First-principles data

compound & symmetry & system & theory & remark & result & experiment \\
\hline
CsHg$_{2}$GaSe$_{4}$ & I222 & (001) facet, t$_{film}$ = 13.7 Å & LDA & - & E$_{vac}$ − E$_{CBM}$ 3.72 eV & - \\
In$_{3}$Ga$_{5}$N$_{8}$ & Pm & neutral vacancy on the gallium sublattice ($\mathrm{V_{Ga}}$) (site 4 of 5), 32-atom supercell & HSE06 & doubtful: the moment doesn't fit the electron count, so bands are partly filled on this k-mesh & theoretical largest spacing between adjacent energy levels near the Fermi level 0.225 eV; theoretical occupied-unoccupied gap 0.000 eV; net spin magnetization integrated over the cell 2 μB; maximum spin magnetic moment on a single atom 0.581 μB & - \\
iron(III) phosphate (FePO$_{4}$) & C222$_{1}$ & - & LDA & not the ground state & maximum spin magnetic moment on a single atom 4.074 μB & FePO4 (Pnma): ordered moment 4.15 μB (for Fe, at 2 K, by neutron diffraction, on a powder) \\
La$_{4}$HfAs$_{5}$ & I4 & (100) facet, t$_{film}$ = 18.8 Å & optB88-vdW & doubtful: it includes the strain energy of another functional's geometry & surface energy 1.08 J/m2 & - \\
V$_{5}$S$_{4}$ & I4/m & substitutional palladium on the vanadium site ($\mathrm{Pd_{V}}$) (7-fold site), 1 in every 15 substituted & r2SCAN & - & substitutional energy 1.67 eV & - \\
Ba$_{2}$LaAg$_{6}$ & P6/mmm & - & HSE12s & - & electronic DOS in a window of about ±0.2 eV centered on the Fermi energy 0.529 states/eV per atom & - \\
Hf$_{4}$TiS$_{10}$ & P$\bar{3}$m1 & neutral sulfur self-interstitial ($\mathrm{S_{i}}$), pure-element reservoirs, 45-atom supercell & MACE-MPA-0+D3(BJ) (machine-learned potential) & - & energy of formation 1.13 eV & - \\
Ti$_{2}$VSn$_{2}$S$_{10}$ & C2/m & 2D slab, number of layers: 1 & rVV10 & - & energy of cleavage 0.39 J/m2 & - \\
Ta$_{2}$Nb$_{7}$ & C2/m & substitutional tungsten on the niobium site ($\mathrm{W_{Nb}}$) (site 1 of 4), 1 in every 28 substituted & PBEsol & - & electronic DOS in a window of about ±0.4 eV centered on the Fermi energy 1.339 states/eV per atom & - \\
Hf$_{2}$ZnC & - & thin (10$\bar{1}$0)-oriented layer, thickness t ≈ 8 Å (ordered-cell indices), Sn substitution at the outermost Zn sites & LDA & doubtful & electronic DOS in a window of about ±0.2 eV centered on the Fermi energy 0.542 states/eV per atom & - \\
Cs2PdS2 & Immm & (010) surface, 18.4 Å film & HSE06 & - & E$_{vac}$ − E$_{CBM}$ 2.66 eV & - \\
VPt$_{3}$S$_{4}$Se$_{4}$ & - & 2D slab & HSE06 & - & theoretical largest spacing between adjacent energy levels near the Fermi level 1.053 eV; theoretical occupied-unoccupied gap 1.053 eV; maximum spin magnetic moment on a single atom 1.229 μB & - \\
Ti4TaMn & C2/m & (010) surface, 4.4 Å film & PBEsol & - & surface energy 2.14 J/m2 & - \\
CaP4 & P21/c & - & PET-OMAD-S+D3(BJ) (machine-learned potential) & without LO-TO splitting & ω$_{max}$(Γ) 476 cm^-1 & - \\
Mg$_{2}$CdZn$_{3}$S$_{6}$ & Cm & - & PBEsol+D3 & - & theoretical largest spacing between adjacent energy levels near the Fermi level 1.990 eV; theoretical occupied-unoccupied gap 1.990 eV & - \\
NbPd$_{2}$ & I4/mmm & (110) facet, t$_{film}$ = 9.4 Å & r2SCAN & - & surface energy 1.86 J/m2 & - \\
Ag$_{6}$Cu$_{3}$Al$_{2}$In & C2/m & - & r²SCAN+D3(BJ)-ATM & doubtful: it includes the strain energy of another functional's geometry & formation energy from the elements 0.02 eV/atom & - \\
Pt$_{6}$CuAgZn & Fmm2 & - & LDA & doubtful: it includes the strain energy of another functional's geometry & excess enthalpy over a mechanical mixture of Fmmm Pt$_{6}$Cu$_{2}$Zn and Fmmm Pt$_{6}$Ag$_{2}$Zn 15.87 meV per atom & - \\
Cr$_{2}$TaNbC$_{4}$ & R$\bar{3}$m & (11$\bar{2}$0) facet, t$_{film}$ = 7.7 Å & r²SCAN+rVV10 & - & magnetic moment per atom 0.58 μB/atom & - \\
ilmenite-type LiNbO3 & R-3 & Sn substituting for Nb, 1 in 8 & r²SCAN+D3(BJ)-ATM & - & net spin magnetization integrated over the cell 1 μB; maximum spin magnetic moment on a single atom 0.221 μB & - \\
GaAl$_{3}$P$_{2}$As$_{2}$ & Amm2 & - & WC & - & theoretical largest spacing between adjacent energy levels near the Fermi level 1.132 eV; theoretical occupied-unoccupied gap 1.132 eV & - \\
BaSr$_{2}$Zn & C2/m & neutral vacancy on the zinc sublattice ($\mathrm{V_{Zn}}$), 32-atom supercell & HISS & - & electronic DOS in a window of about ±0.4 eV centered on the Fermi energy 0.891 states/eV per atom & - \\
MnS$_{6}$F$_{2}$ & C2/m & 2D slab, 2-layer stack & SOGGA & not the ground state & magnetic moment per atom 0.56 μB/atom & - \\
Ba2SrMg & P4/mmm & Pb substituting for Mg, 1 in 8 & HSE06 & doubtful: it includes the strain energy of another functional's geometry & substitutional energy -1.45 eV & - \\
m-hafnium dioxide & - & (100) facet, t$_{film}$ = 5.0 Å & mBEEF & doubtful: it includes the strain energy of another functional's geometry & surface energy 1.53 J/m2 & - \\
Ba2SnBi2 & P4/mbm & (100) surface, 16.8 Å film & MGGAC & - & work function Φ 3.10 eV & - \\
Ti$_{4}$NiGaN$_{2}$ & P$\bar{6}$m2 & (11$\bar{2}$0) facet, t$_{film}$ = 4.4 Å & HSE06 & doubtful: it includes the strain energy of another functional's geometry & surface energy 2.24 J/m2 & - \\
Ti$_{5}$Sn$_{3}$ & P6$_{3}$/mcm & - & optB88-vdW & - & electronic DOS in a window of about ±0.4 eV centered on the Fermi energy 0.983 states/eV per atom & - \\
Hf$_{4}$C$_{3}$S & P6$_{3}$/mmc & neutral carbon-on-sulfur antisite defect ($\mathrm{C_{S}}$), 48-atom supercell & SCAN+rVV10 & - & electronic DOS in a window of about ±0.4 eV centered on the Fermi energy 0.183 states/eV per atom & - \\
Pt$_{2}$Ni$_{3}$B$_{2}$ & C2/m & - & r2SCAN & - & electronic DOS in a window of about ±0.4 eV centered on the Fermi energy 0.556 states/eV per atom & - \\
RhPdCu$_{6}$ & P4/mmm & neutral rhodium-on-palladium antisite defect ($\mathrm{Rh_{Pd}}$), 32-atom supercell & HSE06 & - & electronic DOS in a window of about ±0.4 eV centered on the Fermi energy 0.404 states/eV per atom & - \\
TaNi$_{3}$ & P6$_{3}$/mmc & neutral vacancy on the nickel sublattice ($\mathrm{V_{Ni}}$), 24-site supercell, μ_Ni at the Ni-rich limit & r2SCAN & - & energy of formation 1.96 eV & - \\